First-principles data

crystal  space group  case  theory  result  experiment
Ga2SiS  I-42d  ε_[100] = +2%, uniaxial  PET-OMat-S (machine-learned potential)  volume 22.5 Å³/atom  -
BeSO4  I-4  at 1.5 GPa  GLLB-SC  calculated smallest direct gap 11.59 eV  -
RuCuAl2  P63mc  -  PBEsol  bulk modulus 148 GPa  -
V3Sn  P4/mmm  -  AM05  volume 14.8 Å³/atom  V3Sn (Pm-3n): volume 14.99 Å³/atom (diffraction)
ZrFe4Au  F-43m  -1% biaxial strain parallel to (001)  r2SCAN  lowest optical phonon at the zone centre (negative if imaginary) 115.1 cm⁻¹  -
Ca2CdSnN  P4/mmm  -  r2SCAN  density 4.993 g/cm³; mean distance to the nearest neighbour 2.561 Å; lattice constant a 4.840 Å; lattice constant c 4.618 Å; mean distance from the Cd site to its 2 nearest neighbours 2.309 Å  -
BaMg2Sb2  C2/c  -  r2SCAN  energy relative to the I4/mmm structure 53.06 meV/atom  -
GeBiTe2Se  C2  -  rVV10  energy of formation -0.19 eV/atom  -
CGe5Si2  P3m1  -  HSE06  density of states within about 0.2 eV of the Fermi level 0.057 states/eV per atom  -
RuAg  P3m1  -  r2SCAN  net moment 0.18 μB/atom  -
AlB2-type chromium diboride  P6/mmm  +2.25% biaxial strain parallel to (11-20)  LDA  density of states within about 0.2 eV of the Fermi level 0.816 states/eV per atom; mean Fermi velocity 2.743 10⁵ m/s; spin polarisation near the Fermi level 42.52 %; largest spin moment on one atom 1.046 μB  CrB2 (P6/mmm): ordered moment 0.5 μB (for Cr, in a cycloidal order, by neutron scattering, on a very thin sample)
aluminium monoselenide (AlSe)  Fm-3m  -  rev-vdW-DF2  density of states within about 0.2 eV of the Fermi level 0.461 states/eV per atom; mean Fermi velocity 8.334 10⁵ m/s; energy relative to the R3m structure 263.3 meV/atom  -
K2AgI2Br  Immm  -  PBEsol  energy of formation -1.21 eV/atom  -
IrCu2Al  I4/mmm  -  r2SCAN  calculated band gap 0.00 eV  -
LiSr2AuO4  P4/mmm  -  PBEsol  lowest optical phonon at the zone centre (negative if imaginary) 98.87 cm⁻¹; mean electronic relative permittivity 4.414; long-wavelength refractive index (mean over directions) 2.101  -
InGa3Al2Sb6  Cm  -  HISS+SOC  calculated smallest direct gap 0.953 eV  -